Computed values

Within LDA against the same structure, TiNiSi (space group P-62m) (compare: structure) is found to have a LDA energy relative to the lower-energy structure reported for its trial of 42 meV per atom.
LuPtAl (space group Pnma) was studied in GGA-PBE, where its E_form equals -1.15 eV atom⁻¹.
Within the RPA on the volume (on PBEsol's orbitals), Li8Bi2PdO10 (space group C2/m) is found to have an equilibrium volume V0 within the random phase approximation (RPA) of 10.35 Å³/atom. In the lab, it shows a volume of 10.37 Å³/atom (diffraction).
KIr4B4 (space group I4/m) was studied in r²SCAN, where its net magnetic moment μ equals 0.00 μB/atom.
CuC2O4·2H2O (space group C2/m) was studied in r²SCAN+rVV10, where its E_form equals -1.06 eV atom⁻¹.
Within r²SCAN, Cs2CrO4 (space group C2/m) is found to have a V/N of 21.6 Å³/atom. As measured, Cs2CrO4 (Pnma) has a volume of 20.71 Å³/atom (diffraction).
BaTa2Se4 (space group P-6m2) was studied in r²SCAN+rVV10, where its E_form equals -1.28 eV atom⁻¹.
Within r²SCAN+rVV10, RbHgScF6 (space group Pmmm) (no spin) is found to have a density of 4.60 g/cm^3 and a cohesive energy of 4.34 eV atom⁻¹.
Within r²SCAN, Ba2H3PO3(HPO3)2 (space group P1) (spin-unpolarized) is found to have an E_form of -2.05 eV atom⁻¹.
Within r²SCAN+U+rVV10, LiMnTcBr6 (space group P312) is found to have a density of 4.58 g/cm^3 and an energy relative to competing phases of 21 meV per atom.
Within HSE, Mg2TaN3 (space group C2/c) is found to have an E_form of -1.18 eV atom⁻¹.
La2GeI2 (space group P-3m1) was studied in GGA-PBE, where its V/N equals 41.4 Å³/atom. When it is measured, the volume is 37.29 Å³/atom (diffraction).
CuMgI3 (space group P-3m1) was studied in r²SCAN+rVV10, where its V/N equals 31.0 Å³/atom.
FeGa2S4 (space group I-4) was studied in r²SCAN+rVV10, where its K0 equals 50 GPa.
MnO (space group P42/mnm) was studied in r²SCAN+U, where its density equals 4.23 g/cm^3 and its energy relative to competing phases equals 36 meV per atom. As measured, MnO (Fm-3m) has a density of 5440 kg/m³ (293 K).
SrMg3GeN4 (space group Cm) was studied in HSE, where its calculated smallest valence-to-conduction band separation at the same k-point equals 2.45 eV.